First-principles data

ZrGeO4 (R-3m), +3.6% shear strain between [1-100] and [0001] / r²SCAN / electron effective mass m*: 0.73 mₑ
Cd2Zn2LaNaP4 (Pm, no. 6), +3% strain along [010], no Poisson relaxation / PBEsol / average nearest-neighbor distance: 2.599 angstrom / shortest Cd–neighbor distance in the first coordination shell: 2.550 angstrom / distance from cadmium to the furthest atom in its first coordination sphere: 2.640 angstrom
beta1-SiNi3 / SevenNet-l3i5 (machine-learned potential) / cell volume per atom: 10.7 Å3/atom
Sc2Y3BN6 (P3m1, no. 156) / PBEsol (remark: doubtful: the gap is so narrow that the bands may be crossed or inverted) / calculated electronic band gap: 0.06 eV
PbAs2S4 (Pnma), +0.75% biaxial strain in the (010) plane / PBE / cell volume per atom: 23.9 Å3/atom [experiment: unstrained PbAs2S4 (Pnma): volume = 23.16 Å³/atom (diffraction)]
Cd2BaP2 (P-3m1, no. 164), under biaxial strain of -2.4% in the (0001) plane / HSE06@PBE / calculated minimum direct energy gap: 1.393 eV [experiment: unstrained Cd2BaP2 (P-3m1): band gap = 1.46 eV (powder, photoluminescence)]
Ba3Ti2ZrO9 (Cmmm), -1.6% biaxial strain in the (001) plane / PBE (remark: doubtful) / direction-averaged hole mass mh (harmonic mean): 1.243 mₑ
TaSi5C3Ge3 (Cm, no. 8) / LDA (remark: doubtful: it includes the strain energy of another functional's geometry) / ΔHf: 0.21 eV per atom
Bi2Se3, sheet / PBEsol / CBM depth below vacuum: 5.10 eV
anatase-type SnO2 (I41/amd, no. 141), under biaxial strain of +1.2% in the (001) plane / PBEsol / frequency of the lowest Γ-point optical mode (negative values denote imaginary frequencies): 142.5 cm-1 / mean high-frequency relative permittivity: 4.237 / direction-averaged n(0): 2.058 [experiment: unstrained SnO2 (P42/mnm): refractive index = 1.997 (at 589 nm); unstrained SnO2 (rutile, P42/mnm): electronic permittivity = 3.9]
Bi3V3N8 (Pm), -1.2% uniaxial strain along [100] / PBE / cell volume per atom: 17.3 Å3/atom
InAlAsBi (Pmm2, no. 25), under biaxial strain of -2% in the (100) plane / RPBE / cell volume per atom: 31.1 Å3/atom
Al2ScLaO6 (P4/mmm, no. 123) / SevenNet-0 (machine-learned potential) / frequency of the lowest Γ-point optical mode (negative values denote imaginary frequencies): -262.7 cm-1
ZrMgK2O4 (F-43m, no. 216) / PBE / density ρ: 2.388 g/cm^3 / average nearest-neighbor distance: 2.372 angstrom / a-axis length: 8.950 angstrom / avg. NN distance at the Zr site (4 neighbors): 1.955 angstrom
LiGe3P3 (Pmc21) / PBEsol / electron effective mass m*: 0.38 mₑ
AlGa2InP4 (Pm, no. 6) / HSE06@PBE / calculated electronic band gap: 2.03 eV
anatase TiO2 (I41/amd), at 6 GPa / SevenNet-0+D3(BJ) (machine-learned potential) / enthalpy relative to the fluorite phase: -71.93 meV/atom
MgZnO2 (C2/m), -1.2% uniaxial strain along [100] / LDA / electron effective mass m*: 0.28 mₑ
B1 CdS / r²SCAN / cell volume per atom: 20.4 Å3/atom [experiment: CdS (F-43m): volume = 24.81 Å³/atom (diffraction)]
InScN2 (Cmmm, no. 65) / rev-vdW-DF2 / electron effective mass m*: 0.17 mₑ
AlScYN3 (Imm2, no. 44), under an applied pressure of 4 GPa / PBE / cell volume per atom: 11.5 Å3/atom
Ba2ZrHfO6 (P4/mmm), started as Pmmm / PBE / cell volume per atom: 15.0 Å3/atom
GeTeO4 (Cmmm), at 5 GPa / PET-MAD-S 1.6 (machine-learned potential) / cell volume per atom: 11.6 Å3/atom
GeSi3C4 (P3m1), -1.5% biaxial strain in the (0001) plane / HSE06@PBE / calculated minimum direct energy gap: 4.383 eV
Mo2TaTi (Imm2, no. 44) / EAM (force field) / frequency of the lowest Γ-point optical mode (negative values denote imaginary frequencies): 116.8 cm-1
SnSi5Ge6 (C2) / GFN1-xTB (tight binding) / direction-averaged hole mass mh (harmonic mean): 0.171 mₑ / arithmetic mean of the Voigt and Reuss shear moduli: 36.19 GPa / VRH-averaged elastic modulus E: 93.65 GPa / Hill-averaged Poisson ratio: 0.294 / calculated Vickers hardness (empirical relation): 5.464 GPa
GeSi2N4 (Pm, no. 6) / GFN1-xTB (tight binding) (remark: doubtful) / electron effective mass m*: 1.31 mₑ
B5AlN6 (P31m, no. 157) / PBE / frequency of the lowest Γ-point optical mode (negative values denote imaginary frequencies): 384.4 cm-1 / mean high-frequency relative permittivity: 4.671 / direction-averaged n(0): 2.161 / refractive index difference ne − no: 0.018
AlGaN2 (P3m1) / GW (G₀W₀@PBEsol) / calculated electronic band gap: 4.05 eV
HgCd2F6 (P-3m1, no. 164), under biaxial strain of -3% in the (0001) plane / r²SCAN / electron effective mass m*: 0.44 mₑ
CdI2-type NiO2, under biaxial strain of -0.75% in the (0001) plane / PET-OMAD-S+D3(BJ) (machine-learned potential) / cell volume per atom: 9.7 Å3/atom
NbBiCs4Cl12 (R-3m, no. 166) / PBE+D3(BJ) / cell volume per atom: 32.5 Å3/atom